{"formula": "NbVN2", "sg": "#51", "case": "+1.5% biaxial strain in the (010) plane", "xc": "MACE-MPA-0 (machine-learned potential)", "V/N [A^3/atom]": 10.0}
{"formula": "beta-CoAl", "xc": "GGA-PBE", "bulk modulus [GPa]": 179, "experimental value": "bulk modulus 162 GPa"}
{"formula": "SrSnO3", "sg": "#74", "case": "at 7.5 GPa", "xc": "GGA-PBE", "V/N [A^3/atom]": 13.1, "experimental value": "SrSnO3 (Pnma) at ambient pressure: volume 13.13 Å³/atom (diffraction)"}
{"formula": "RuRhCo2", "sg": "Cmmm", "xc": "GGA-PBEsol", "density of states N(E) averaged over approximately E_F ± 0.2 eV [states/eV per atom]": 1.363, "mean Fermi speed [10⁵ m/s]": 3.551, "spin polarization near the Fermi level [%]": 0.45, "highest spin magnetic moment among all atomic sites [μB]": 0.865}
{"formula": "NiAl", "sg": "#166", "xc": "PW91", "density of states N(E) averaged over approximately E_F ± 0.2 eV [states/eV per atom]": 0.714, "mean Fermi speed [10⁵ m/s]": 4.098}
{"formula": "In5PdSn2", "sg": "#25", "xc": "GGA-PBEsol", "density of states N(E) averaged over approximately E_F ± 0.2 eV [states/eV per atom]": 0.430}
{"formula": "ScYN2", "sg": "#123", "xc": "WC", "calculated band-gap energy [eV]": 0.00}
{"formula": "Ba2PbTiO6", "sg": "Pmm2", "case": "-2.4% uniaxial strain along [100]", "xc": "r²SCAN", "remark": "doubtful", "hole conductivity effective mass (directional harmonic mean) [m₀]": 2.193}
{"formula": "CuInS2", "sg": "R-3m", "xc": "r²SCAN", "D_calc [g/cm^3]": 5.696, "average nearest-neighbour interatomic distance [Å]": 2.581, "unit cell dimension a [Å]": 3.703, "lattice constant c [Å]": 17.86, "Cu-site bond length averaged over the 6 nearest neighbours [Å]": 2.556, "experimental value": "CuInS2 (chalcopyrite, I-42d): density 4.75 g/cm³"}
{"formula": "CdI2", "case": "ultrathin sheet", "xc": "HSE06@PBE", "electron affinity (EA) [eV]": 3.47}
{"formula": "V2O5", "sg": "Pmma", "case": "on the lattice of Ta2O5", "xc": "GGA-PBE", "density of states N(E) averaged over approximately E_F ± 0.4 eV [states/eV per atom]": 0.242}
{"formula": "Co2Si", "sg": "#194", "xc": "GGA-PBE", "V/N [A^3/atom]": 10.7, "experimental value": "Co2Si (Pnma): volume 10.89 Å³/atom (diffraction)"}
{"formula": "RbPtNiF5", "sg": "#74", "xc": "PBE+U", "net spin moment [μB per atom]": 0.00}
{"formula": "LaFe2Ge2", "sg": "#139", "xc": "DFT-LDA", "density of states N(E) averaged over approximately E_F ± 0.2 eV [states/eV per atom]": 0.765}
{"formula": "LiGaTe2", "sg": "#160", "xc": "rev-vdW-DF2", "V/N [A^3/atom]": 25.3}
{"formula": "PtNiAgCu5", "sg": "Pmm2", "case": "+0.75% uniaxial strain along [001]", "xc": "GGA-PBEsol", "density of states N(E) averaged over approximately E_F ± 0.2 eV [states/eV per atom]": 0.474, "E_strained − E_unstrained [meV atom⁻¹]": 0.186, "uniaxial stress (tension positive) [GPa]": 0.610}
{"formula": "OsNi2Si", "sg": "Fm-3m", "xc": "SevenNet-l3i5 (machine-learned potential)", "remark": "without LO-TO splitting", "top zone-centre optical mode [cm-1]": 167}
{"formula": "CdZnS2", "sg": "#115", "case": "on the lattice of CdZnSe2", "xc": "HSE06@PBE", "calculated band-gap energy [eV]": 1.83}
{"formula": "CdPSe3", "case": "sheet, +4% biaxial strain in its plane", "xc": "r²SCAN", "electron affinity (EA) [eV]": 4.73}
{"formula": "VNbCN", "sg": "#156", "xc": "WC", "density of states N(E) averaged over approximately E_F ± 0.2 eV [states/eV per atom]": 0.672, "mean Fermi speed [10⁵ m/s]": 2.732}
{"formula": "TiIrCoAl", "sg": "#99", "xc": "GGA-PBEsol", "formation energy per atom [eV atom⁻¹]": -0.74}
{"formula": "NaBiSn2O6", "sg": "#99", "case": "at 1.5 GPa", "xc": "r²SCAN", "remark": "doubtful", "hole conductivity effective mass (directional harmonic mean) [m₀]": 1.854}
{"formula": "YLuP4C4", "sg": "P4/m", "xc": "GGA-PBEsol", "formation energy per atom [eV atom⁻¹]": 0.35}
{"formula": "Nb3N2", "sg": "#166", "xc": "GGA-PBEsol", "remark": "doubtful: it includes the strain energy of another functional's geometry", "formation energy per atom [eV atom⁻¹]": -1.03}